At the vdW-DF3-opt2 level, Cl₃OTl₂ (No. 164) shows a net spin moment of 0.00 μ_B/atom.
At the r²SCAN+rVV10 level, Cu₃LiSe₃ (No. 11) shows a net spin moment of 0.00 μ_B/atom.
At the r2SCAN meta-GGA level, AsMn₂PoRb (No. 107) shows a net spin moment of 0.00 μ_B/atom.
According to PBE0, CsGeI3 (R3m) has an Eg^PBE0 of 1.56 eV. In experiments on it, the band gap is 1.6 eV.
At the DFT (PBE) level, CDy₂I₂ (No. 164) shows a crystal density of 6.58 g/cm3 and an energy above the lowest-energy combination of other phases of 29 meV/atom.
According to r2SCAN meta-GGA, Rb3TlLa2O4 (R-3m) (no spin) has a ΔHf of -2.23 eV per atom.
According to HSE06 hybrid DFT, K₄O₄TeW (No. 8) has a computed E_gap of 2.99 eV.
At the r²SCAN+U level, CuNi₂O₃ (No. 5) shows a net spin moment of 0.00 μ_B/atom.
At the r2SCAN meta-GGA level, Au₂LaPd₅ (No. 123) shows a V/N of 17.4 Å³ per atom.
At the DFT (PBE) level, Cs7Ag3Sn4 (P-43m) shows a V/N of 58.5 Å³ per atom.
At the r2SCAN meta-GGA level, MgMn3As2 (P4/nmm) shows a net spin moment of 0.00 μ_B/atom.
At the G0W0 with the Bethe-Salpeter equation (from r²SCAN) level, ClPSr₂ (No. 166) shows a computed Eg^opt (G0W0+BSE) of 2.55 eV, a G0W0-BSE energy of the first direct exciton of 2.55 eV and a computed excitonic binding energy entering the optical bandgap of 0.30 eV.
According to r2SCAN meta-GGA, F₆PdTi (No. 149) has a crystal density of 4.29 g/cm3 and a cohesive energy (E_coh) of 4.57 eV per atom.
According to r2SCAN meta-GGA, NiP₂Ti₂ (No. 11) has a crystal density of 5.22 g/cm3, an energy above the lowest-energy combination of other phases of 53 meV/atom, a cohesive energy (E_coh) of 5.31 eV per atom and an electronic density of states at the Fermi level N(EF) of 0.60 per eV per atom.
According to r²SCAN+rVV10, KAg2BaTe4 (I4mm) has a shear modulus μ of 16 GPa and a Young modulus of 42 GPa.
At the r2SCAN meta-GGA level, AlBiMg₂O₆ (No. 12) shows a V/N of 11.3 Å³ per atom.
According to r2SCAN meta-GGA, Ir₂LiTa (No. 225) has a crystal density of 16.62 g/cm3, an energy above the lowest-energy combination of other phases of -138 meV/atom, a cohesive energy (E_coh) of 6.62 eV per atom and an electronic density of states at the Fermi level N(EF) of 0.05 per eV per atom.
According to DFT (PBEsol), HfRe₂ (No. 194) has a crystal density of 18.09 g/cm3 and an electronic density of states at the Fermi level N(EF) of 0.74 per eV per atom.
According to a study of an altermagnet's splitting in HSE06 (with r²SCAN+rVV10's k-mesh correction), KO₆OsW (No. 46) has an average altermagnetic splitting ⟨ΔE⟩ from HSE06 of 0.015 eV.
At the r²SCAN+rVV10 level, RbSbZn (No. 194) shows a net spin moment of 0.00 μ_B/atom.
At the HSE06 hybrid DFT level, terbium scandate (TbScO₃) (No. 148) (remark: 4f levels left out) shows a computed minimum direct band gap of 6.24 eV. Experimentally, TbScO3 (Pnma) has an optical gap of 5.61 eV (extrapolated as a direct edge, at an unstated temperature, by spectroscopic ellipsometry, on a film).
At the r²SCAN+U level, strontium molybdenum trioxide (SrMoO₃) (No. 11) shows a maximum atomic magnetic moment μ_max of 1.06 Bohr magnetons, a magnetisation μ0M of 0.00 T and an energy by which FM order is favored over the best competing order of -113 meV per magnetic atom.
According to r2SCAN meta-GGA, F₄LiRu (No. 109) has a V/N of 11.1 Å³ per atom.
At the r2SCAN meta-GGA level, TcO(SO4)·H2O (C2) shows a crystal density of 3.32 g/cm3 and a cohesive energy (E_coh) of 4.39 eV per atom.
At the the RPA on formation and cohesion (on PBEsol's orbitals) level, MoSi2-type AlAu₂ shows a RPA cohesive energy of 3.56 eV per atom and an E_f (RPA) of -0.34 eV per atom. Experimentally, AlAu2 (γ) has a formation enthalpy of -104.7 kJ/mol, or -0.3617 eV/atom.
At the r2SCAN meta-GGA level, RbOH·2H₂O (No. 99) shows a V/N of 9.8 Å³ per atom.
According to r²SCAN+rVV10, F₄RbSc (No. 123) has a computed E_gap of 6.53 eV.
At the DFT (PBE) level, vacancy-ordered double perovskite Cs₂I₆Pd shows a V/N of 44.5 Å³ per atom.
At the r2SCAN meta-GGA level, Co₄H (No. 194) shows a ΔHf of 0.06 eV per atom.
According to DFT (PBE), strontium sulphate (SrSO₄) (No. 63) has a net spin moment of 0.00 μ_B/atom.
According to r2SCAN meta-GGA, cobalt diboride (CoB₂) (No. 62) has a crystal density of 6.18 g/cm3, an energy above the lowest-energy combination of other phases of 147 meV/atom, a cohesive energy (E_coh) of 5.75 eV per atom and an electronic density of states at the Fermi level N(EF) of 0.32 per eV per atom.
According to r2SCAN meta-GGA, BaLu2ZnO5 (Pnma) has a crystal density of 8.80 g/cm3, an energy above the lowest-energy combination of other phases of 7 meV/atom and a cohesive energy (E_coh) of 6.07 eV per atom.